First-principles data

CuF in No. 194; r2SCAN; mean Fermi velocity 1.528 10⁵ m/s
W2VGeSi5 in No. 8; PBE; density 8.482 g/cm³; mean distance to the nearest neighbour 2.598 Å; lattice constant a 8.561 Å; lattice constant b 3.227 Å; lattice constant c 9.669 Å; β of the conventional cell 112.2 °
β-quartz GeO2; PBE; volume 16.9 Å³/atom; vs observed: GeO2 (P42/mnm): volume 9.21 Å³/atom (diffraction)
TiV2W3N6 in No. 44; r2SCAN; longest distance from W to its first shell of neighbours 2.145 Å
Mg2GeSiO6 in No. 9, uniaxial [010] strain of +3.6%; PBE; hole mass (harmonic mean over directions) 4.381 m_e; energy relative to the unstrained cell 4.078 meV/atom; uniaxial stress, positive in tension 3.212 GPa
Ir4Ni4Ge3Si5 in No. 6; MACE-MPA-0 (machine-learned potential) (remark: without LO-TO splitting); top optical phonon 391 cm-1
Nb; optB86b-vdW; elastic constant C44 17.63 GPa; vs observed: C44 29.3 GPa (single crystal, 298 K)
Si2GeN4 in No. 11, biaxially strained by +2.4% in the (100) plane; PBEsol; lattice constant a 7.677 Å; lattice constant b 3.036 Å; lattice constant c 7.959 Å; density 3.846 g/cm³; mean distance to the nearest neighbour 1.763 Å; shortest distance from Si to its first shell of neighbours 1.735 Å